According to r2SCAN, AlBGa2N4 in Pm has a computed lowest direct band-gap energy E_dir of 3.014 eV.
At the WC level, ordered Sc0.75In0.25N in R-3m shows a computed lowest direct band-gap energy E_dir of 1.637 eV.
At the LDA level, ZnSiO3 (zinc metasilicate) in Ibam (+1% [010] uniaxial strain, lateral dimensions fixed) shows a computed lowest direct band-gap energy E_dir of 3.590 eV.
At the HSE06@PBE level, ordered Hf0.8Zr0.2Se2 in P-3m1 shows a computed lowest direct band-gap energy E_dir of 2.059 eV.
According to MS2, gamma-silicon nitride has a computed lowest direct band-gap energy E_dir of 3.842 eV. When it is measured, the band gap is 5.05 eV.
According to HSE06@PBE, ordered MoS1.5Se0.5 in P3m1 has a computed lowest direct band-gap energy E_dir of 1.878 eV.
According to HSEsol, ordered Sc0.5In0.5N in R-3m has a computed lowest direct band-gap energy E_dir of 3.724 eV.
At the r²SCAN+D4 level, rhombohedral antimony selenide in R-3m shows a computed lowest direct band-gap energy E_dir of 0.218 eV. When Sb2Se3 (orthorhombic, Pnma) is measured, the smallest direct gap is 1.17 eV (298 K).
At the r2SCAN level, CdZn2Se3 in P3m1 shows a computed lowest direct band-gap energy E_dir of 1.317 eV.
At the HSE06@PBE level, zinc-blende InP in F-43m (+1% biaxial strain in the (001) plane) shows a computed lowest direct band-gap energy E_dir of 0.979 eV. In the lab, unstrained InP (sphalerite, F-43m) shows a band gap of 1.35 eV (at Γ).
According to GFN1-xTB (tight binding), ordered WS0.75Se1.25 in P3m1 (uniaxial strain ∥ [0001]: +0.75%) has a computed lowest direct band-gap energy E_dir of 1.576 eV.
At the HSE06@PBE level, the gallium aluminum arsenide Ga2AlAs3 in Imm2 (+1.5% biaxial strain parallel to (001)) shows a computed lowest direct band-gap energy E_dir of 1.377 eV.
At the HSE06+D3(BJ) level, the cadmium tin oxide CdSn5O6 in Cm shows a computed lowest direct band-gap energy E_dir of 1.907 eV.
According to PBE+D3(BJ), the potassium gallium telluride K3GaTe3 in P2_1/c has a computed lowest direct band-gap energy E_dir of 1.740 eV.
At the r²SCAN+rVV10 level, Ge2Sb2Te5 in R3m shows a computed lowest direct band-gap energy E_dir of 0.202 eV. Experiment gives Ge2Sb2Te5 (alloy, P-3m1) an optical gap of 0.5 eV (optical absorption edge).
At the PBEsol level, ordered Sn0.25Ge0.25Si0.5O2 in Pmmm (+0.75% shear, axes [100] and [001]) shows a computed lowest direct band-gap energy E_dir of 1.764 eV.
According to HSE06@PBE, cubic perovskite barium zirconate (initialized in Pm-3m symmetry) has a computed lowest direct band-gap energy E_dir of 5.233 eV. In experiments on BaZrO3 (Pm-3m), the smallest direct gap is 4.89 eV (cubic perovskite, UV-visible transmittance).
At the WC level, RbCl (rubidium chloride) in P6_3/mmc shows a computed lowest direct band-gap energy E_dir of 4.765 eV. When RbCl (NaCl structure, Fm-3m) is measured, the band gap is 8.35 eV.
At the PBE0 level, Co2GeSi in P21 (+1% uniaxial strain along [010]) (remark: doubtful: the step to a band edge, which was taken from another method's bands, may not hold here) shows a computed lowest direct band-gap energy E_dir of 0.776 eV.
According to GW (G0W0@PBE), ordered Sn0.25Ge0.75S0.25Se0.75 in Pm (uniaxial strain ∥ [001]: +3%) has a computed lowest direct band-gap energy E_dir of 1.154 eV.
At the HSE06@PBE level, a two-dimensional crystal of SSeW (+2% uniaxial strain along the shortest lattice vector) shows a computed lowest direct band-gap energy E_dir of 2.027 eV.
According to HSEsol, ordered Hf0.5Ti0.5SnS4 in C2/m has a computed lowest direct band-gap energy E_dir of 0.868 eV.
At the non-SCC DFTB+LJ (tight binding) level, a two-dimensional crystal of MoS2 (molybdenum disulfide) (+3% in-plane biaxial strain) shows a computed lowest direct band-gap energy E_dir of 1.289 eV.
At the HSE06@PBE level, 19H-silicon carbide shows a computed lowest direct band-gap energy E_dir of 4.160 eV. In the lab, SiC (3C, F-43m) shows a smallest direct gap of 5.8 eV (X5v-X1c critical point transition, assigned with band calculation, reflectivity).
According to PBE0@PBE, elpasolite CLLB (remark: doubtful: the result may have an error that comes from the set-up or the analysis) has a computed lowest direct band-gap energy E_dir of 8.119 eV.
According to GW (G0W0@LDA), rock salt barium selenide (at 0.5 GPa) has a computed lowest direct band-gap energy E_dir of 3.253 eV. In experiments on BaSe (NaCl type, Fm-3m) at ambient pressure, the smallest direct gap is 3.66 eV (single crystal, 2 K, direct gap at X point).
According to LAK, galena (lead sulfide) in Fm-3m has a computed lowest direct band-gap energy E_dir of 1.255 eV. Measurements on PbS (Fm-3m) find a smallest direct gap of 0.41 eV (rocksalt, 300 K).
According to PBEsol+D3(BJ), ordered Mg0.5Zn0.5In2O4 in F-43m has a computed lowest direct band-gap energy E_dir of 1.562 eV.
According to r2SCAN, the lanthanum scandium aluminum oxide La2ScAlO6 in P-6m2 has a computed lowest direct band-gap energy E_dir of 3.829 eV.
According to LDA, GeO2Pb in Cmc2_1 has a computed lowest direct band-gap energy E_dir of 1.663 eV.
At the HSE06@PBE level, Li3PS2Se2 in Fmm2 (uniaxial strain ∥ [001]: -4.5%) shows a computed lowest direct band-gap energy E_dir of 2.563 eV.
At the GW (G0W0@PBE) level, zinc-blende GaN in F-43m shows a computed lowest direct band-gap energy E_dir of 2.409 eV. In experiments on it, the band gap is 3.3 eV (zincblende, 0 K).